Computed values

LiBrF2 (C2/m) by DD-r²SCANH with spin-orbit coupling → theoretical band-gap energy 4.46 eV
UBeB12 (F-43m) by r²SCAN → theoretical band-gap energy 0.00 eV
Cs3LaOBr4 (Cmmm) by r²SCAN → theoretical band-gap energy 1.07 eV
CsNaTe (P4/nmm) by r²SCAN+rVV10 → theoretical band-gap energy 2.60 eV
calcium magnesium silicide (CaMgSi) (F$\bar{4}$3m) by DD-r²SCANH → theoretical band-gap energy 1.23 eV [observed: CaMgSi (Pnma): band gap = 0.26 eV (photoemission)]
ordered KNa$_{0.5}$Li$_{0.5}$SO$_{4}$ (P3) by r²SCAN → theoretical band-gap energy 6.40 eV
γ-tellurium dioxide (P2$_{1}$2$_{1}$2$_{1}$) by HSE06 → theoretical band-gap energy 4.25 eV [observed: TeO2 (P43212): band gap = 3.69 eV (powder, 295 K, diffuse reflectance)]
CuAuS (Fd-3m) by HSE06 → theoretical band-gap energy 2.66 eV
Cs$_{2}$TiW$_{3}$O$_{12}$ (R$\bar{3}$m) by HSE06 → theoretical band-gap energy 3.93 eV [observed: CsTi0.5W1.5O6 (alloy, Fd-3m): band gap = 3.5 eV (diffuse reflectance)]
KHg$_{4}$ (I4/mmm) by GGA-PBE → theoretical band-gap energy 0.00 eV [observed: KHg4 (phase not stated): band gap = 0 eV (a metal, no gap)]
barium uranate (BaUO$_{4}$) (R$\bar{3}$m) by r²SCAN+rVV10 → theoretical band-gap energy 2.16 eV
Cs$_{3}$TaSe$_{4}$ (Pnma) by HSE06 → theoretical band-gap energy 3.31 eV
Tl2FeIF4 (P21/c) by HSE06 → theoretical band-gap energy 1.52 eV
cesium metaarsenite (CsAsO$_{2}$) (Pc) by r²SCAN+rVV10 → theoretical band-gap energy 3.55 eV
lead orthovanadate (Pb$_{3}$V$_{2}$O$_{8}$) (C2/c) by r²SCAN+rVV10 → theoretical band-gap energy 3.07 eV
Na$_{3}$(SeO$_{3}$)F (R3m) by HSE06 → theoretical band-gap energy 6.14 eV